Simulation summary

formula & symmetry & case & method & remark & result & observed \\
\hline
cubic Au$_2$Ge & Fd$\bar{3}$m, #227 & - & PBE & - & volume per atom 20.1 Å³ per atom & - \\
trigonal InGa$_3$Al$_2$N$_6$ & P3m1, #156 & biaxial ε$_∥$ = +2.25%, (0001) plane & PBE & - & volume per atom 12.5 Å³ per atom & - \\
rhombohedral ordered Hg$_{0.5}$Zn$_{0.5}$Te & R3m, #160 & [1$\bar{1}$00], [0001] shear strain component = +4.5% & LDA & doubtful: the gap is so narrow that the bands may be crossed or inverted & calculated minimum direct band gap 0.033 eV & - \\
cubic perovskite strontium ferrate(IV) & Pm$\bar{3}$m, #221 & - & PBEsol & - & calculated VBM–CBM gap 0.00 eV & SrFeO3 (Pm-3m): band gap 0.0 eV (film, ellipsometry) \\
orthorhombic Be$_3$ZnO$_4$ & Amm2, #38 & uniaxial ε_[010] = +2.25%, ε$_⊥$ = 0 & PBEsol & - & m$_h$* (harmonic average over directions) 1.289 m0 & - \\
NaCuSnN2 & P-4m2 & - & r²SCAN & - & volume per atom 15.5 Å³ per atom & - \\
orthorhombic MnFe$_3$ & Cmmm, #65 & - & PBEsol & doubtful & lattice parameter a 4.830 angstrom; cell length b 6.835 angstrom; c 2.415 angstrom; crystal density 9.265 g cm⁻³; mean NN distance 2.415 angstrom; shortest interatomic distance involving Fe 2.415 angstrom & - \\
SrCaFe2O6 & P4/mmm & - & PBE & - & ΔE$_f$ -1.98 eV per atom & - \\